A freestanding sheet of ZrSeTe (+1.5% equibiaxial in-plane strain) was studied in r²SCAN, where its strain energy E<sub>s</sub> equals 3.378 meV/atom and its avg. in-plane σ<sub>2D</sub> (tension > 0) equals 0.981 N/m.
In experiments on PbSnO3 (Fd-3m), the band gap is 2.8 eV (powder, UV-vis diffuse reflectance). cubic perovskite PbSnO3 [Pm-3m] was studied in GW (G0W0 from PBE), where its computed electronic band gap equals 2.18 eV.